First-principles data

- AgCuPS4 (I-4): r2SCAN+D3(BJ)-ATM N(E) within ~0.4 eV of EF 0.549 states/eV per atom
- (100) ZrPt₂Si₂ surface (P4/nmm, No. 129), 5.8 Å film: r2SCAN+SOC (remark: doubtful: it includes the strain energy of another functional's geometry) surface energy σ 1.87 J m-2
- Cd₃Zn₄Se₇ (R3, No. 146), In on the Cd site (In_Cd), 1 in 6: LDA (remark: doubtful: it includes the strain energy of another functional's geometry) substitutional energy 0.96 eV
- LaIr (P63/mmc), (10-10) surface, 3.8 Å film: vdW-DF-cx E_vac − EF 1.86 eV
- Mg₂La₄IrRh₅Ga₈ (Fmm2, No. 42): PBEsol formation energy from the elements -0.66 eV/atom
- AgCu2AlS4 (I-42m): PBEsol N(E) within ~0.4 eV of EF 0.615 states/eV per atom
- V4Cr3Ir (P4/mmm): optB86b-vdW N(E) within ~0.4 eV of EF 0.643 states/eV per atom
- Rh₂Pt (I4/mmm, No. 139): mBEEF N(E) within ~0.2 eV of EF 1.409 states/eV per atom, average band velocity magnitude at EF 4.578 10⁵ m/s
- stannite Ag₂CdGeSe₄: r2SCAN+D3(BJ) direction-averaged hole mass mh (harmonic mean) 0.150 m_e
- perovskite SmRhO₃: PBEsol formation energy from the elements -2.03 eV/atom
- CaF2-type PtGa₂: N12 V/N 17.3 Å3/atom; vs lab value: volume = 17.21 Å³/atom (diffraction)
- NaBa₃IrO₆ (R3̄c, No. 167), neutral Ba vacancy defect (Vac_Ba), 44-atom cell: PBEsol spin polarisation of the electronic states near the Fermi level -56.34 %
- iridium monoboride (Pnma, No. 62): SCAN+rVV10 (remark: doubtful: it includes the strain energy of another functional's geometry) formation energy from the elements -0.21 eV/atom
- CsVI3 (P63/mmc), (10-10) surface, 20.7 Å film: HSE12 (remark: not the ground state) ionisation energy 5.62 eV
- Y₃CuGeSe₇ (P6₃, No. 173): HSE06 lattice constant a 10.28 Å, c-axis length 6.115 Å; vs lab value: a = 10.237, c = 6.057 Å (hexagonal)
- Nb5WC3 (P3m1), Zr substituting for W, 1 in 4: vdW-DF N(E) within ~0.4 eV of EF 0.489 states/eV per atom
- Zr₂TaFe, (110)-oriented film, about 9 Å thick, with Ru for the outermost Fe: HSEsol E_vac − EF 4.24 eV
- wurtzite-stannite copper zinc germanium sulfide, Ag on the Cu site (Ag_Cu), 1 in 8: r2SCAN lattice constant a 7.435 Å, cell length b 6.540 Å, c-axis length 6.213 Å, average distance from the dopant site to its 4 nearest neighbors 2.489 Å, volume change per atom 1.896 %
- zinc-blende SiGe (F-43m), Na substituting for Si, 1 in 27: vdW-DF-cx (remark: doubtful: it includes the strain energy of another functional's geometry) substitutional energy 2.28 eV
- Ra₂AsI (R3̄m, No. 166): PBEsol formation energy from the elements -1.42 eV/atom
- Zr₂V₃Al (R3̄m, No. 166), Mo on the Zr site (Mo_Zr), 25% Mo: PBEsol N(E) within ~0.4 eV of EF 1.289 states/eV per atom
- SnGe5 (P63mc), Al substituting for Ge (site 3 of 5), 1 in 40: r2SCAN lattice constant a 4.105 Å, c-axis length 20.43 Å, average distance from the dopant site to its 4 nearest neighbors 2.482 Å, volume change per atom -0.128 %
- fergusonite yttrium niobate, Ga on the Nb site (Ga_Nb), 1 in 4: r2SCAN total spin moment ms of the cell 2 Bohr magnetons, largest on-site spin moment 0.674 Bohr magnetons
- Sb₂STe₂ (R3̄m, No. 166), atomically thin sheet, 1 layer: HSE06+BSE electron–hole binding energy of the lowest direct excitonic state 0.226 eV, EX (lowest bright state) 1.221 eV
- Ga7Te10 (R32), Cu substituting for Ga (site 2 of 3), 1 in 14: rev-vdW-DF2 (remark: doubtful: it includes the strain energy of another functional's geometry) substitutional energy 0.86 eV
- WMo₃S₃Se₅ (P1, No. 1), neutral Se vacancy defect (Vac_Se) (site 1 of 5), 24-atom cell, from the pure elements: rVV10 formation energy E_f 2.75 eV
- Cd2SeS (P-4m2): PET-MAD-S 1.6+D3(BJ) (machine-learned potential) mixing energy relative to CdS and CdSe in the F4̄3m structure 4.257 meV per atom
- HfPtSe₂Te₂ (Cm, No. 8), atomically thin sheet, 1 layer: HSE06+D3(BJ) (remark: doubtful) ionisation energy 5.23 eV
- (010) Ca₂Pt₂Cd surface (Immm, No. 71), 11.6 Å film: HSE06 (remark: doubtful: it includes the strain energy of another functional's geometry) surface energy σ 1.00 J m-2
- AgCu₈ (I4/mmm, No. 139), Mg on the Ag site (Mg_Ag), 1 in 5: PET-OMAD-S (machine-learned potential) substitutional energy -0.63 eV
- (112̄0) SrZnBiH surface (P3m1, No. 156), 9.0 Å film: HSE06 computed lowest direct band-gap energy E_dir 1.976 eV
- (110) BaScZn₂ surface (P4/mmm, No. 123), 10.0 Å film: EV93 computed band-gap energy 0.00 eV